Calculated properties

With PBE+D3(BJ), we obtain for a 2D sheet of bismuth triiodide (BiI3) a mean in-plane Young's modulus of the sheet of 13.15 N/m.

With DFT (LDA), we obtain for La2Ag4ZnGa (R-3m) a density of states within about 0.2 eV of the Fermi level of 0.528 states/eV per atom.

Calculations on fcc Ir (Fm-3m) with DFT (PBE) yield a bulk modulus of 350 GPa. As measured, Ir (Fm-3m) has a bulk modulus of 355 GPa.

With DFT (PBEsol), we obtain for CoCu2 intermetallic (#139) (+1% (110) biaxial strain) a lattice constant a of 2.453 Å, a lattice constant c of 11.14 Å, a density of 9.219 g/cm³, a mean distance to the nearest neighbour of 2.453 Å, a shortest distance from Co to its first shell of neighbours of 2.453 Å and a longest distance from Co to its first shell of neighbours of 2.545 Å.

With DFT (r2SCAN), we obtain for SiSn (#24) a volume of 26.8 Å³ per atom.

Calculations on Li4Cd2PbSn intermetallic (#166) with SevenNet-l3i5 (machine-learned potential) yield an elastic constant C44 of 6.62 GPa.

Calculations on indium monoselenide (InSe) (#58) with DFT (PBE) yield a volume of 28.8 Å³ per atom.

With optB88-vdW, we obtain for BiAlS3 (R3c) a volume of 22.2 Å³ per atom.